Calculated properties

Q: What does GGA-PBEsol give for face-centered cubic platinum?
A: The bulk modulus is 291 GPa.
As measured, it has a bulk modulus of 278.3 GPa (300 K).

Q: What does r²SCAN give for K2PdBr4 (P4/mmm) (+3% uniaxial strain along [001], other dimensions held) (remark: doubtful)?
A: The hole mass (harmonic mean over directions) is 3.845 m_e.

Task: estimate the LDA result for tetragonal CuRu3 (P4/mmm, No. 123).
Answer: density of states within about 0.2 eV of the Fermi level 1.226 states/eV per atom and mean Fermi velocity 3.968 10⁵ m/s

Task: estimate the WC result for rocksalt lanthanum monosulfide (Fm-3m, No. 225) (+1% (001) biaxial strain).
Answer: computed band gap 0.00 eV
Experiment gives unstrained LaS (Fm-3m) a band gap of 0 eV (a metal, no gap).

Task: estimate the r²SCAN result for trigonal CN2Ta2W (P3m1, No. 156).
Answer: density of states within about 0.2 eV of the Fermi level 0.077 states/eV per atom

Task: estimate the PET-OMAD-S (machine-learned potential) result for cubic Ba2Cl3F (Pn-3m, No. 224) (remark: doubtful: the cell and its end members may not have kept one structure).
Answer: energy of mixing from BaF2 and BaCl2 in the Fm-3m structure 117.8 meV/atom

Task: estimate the PET-OMAD-S (machine-learned potential) result for C15 TaV2 (Fd-3m, No. 227).
Answer: volume 14.6 Å³ per atom
Measurements on it find a volume of 15.29 Å³/atom (diffraction).

Task: estimate the PET-OMat-S (machine-learned potential) result for cubic AuIn2 (Fm-3m, No. 225) ((001)-plane biaxial strain: +1.6%, cell clamped out of plane).
Answer: energy relative to the unstrained cell 3.704 meV/atom and mean in-plane stress, positive in tension 1.282 GPa

Task: estimate the r²SCAN result for tetragonal boron thiophosphate (BPS4) (I-4, No. 82) (remark: doubtful: it includes the strain energy of another functional's geometry).
Answer: energy of formation -0.36 eV per atom

Q: What does r²SCAN give for tetragonal C2HfNb (P4/mmm, No. 123) (m/n superlattice, m = 1, n = 1)?
A: The resistivity from phonons at 300 K (in the basal plane) is 28.00 μΩ cm, the resistivity from phonons at 300 K (along c) is 17.14 μΩ cm, the electron-phonon coupling constant λ is 0.751 and the electrons' mean free path at 300 K is 5.024 nm.

Q: What does PW91 give for defect chalcopyrite Al2HgS4 (remark: doubtful)?
A: The hole mass (harmonic mean over directions) is 2.256 m_e.

Task: estimate the LDA result for tetragonal KMgSb (P4/nmm, No. 129).
Answer: computed band gap 1.29 eV

Q: What does LDA give for GeSiC2 (P-6m2) (remark: doubtful)?
A: The hole mass (harmonic mean over directions) is 0.479 m_e.

Task: estimate the PET-OMAD-S (machine-learned potential) result for MoRu2Al (Fm-3m).
Answer: shear modulus (Hill average) 88.17 GPa, Young's modulus (Hill average) 236.9 GPa, elastic constant C11 321.1 GPa, elastic constant C12 217.0 GPa, elastic constant C44 125.5 GPa and Poisson's ratio (Hill average) 0.343

Task: estimate the HSE03 result for tetragonal S4SnTi (I-4, No. 82).
Answer: computed smallest direct gap 2.083 eV

Q: What does LDA give for anatase titania (I4_1/amd, No. 141) (under 3 GPa)?
A: The computed band gap is 2.01 eV.
When TiO2 (anatase, I41/amd) at ambient pressure is measured, the band gap is 3.15 eV.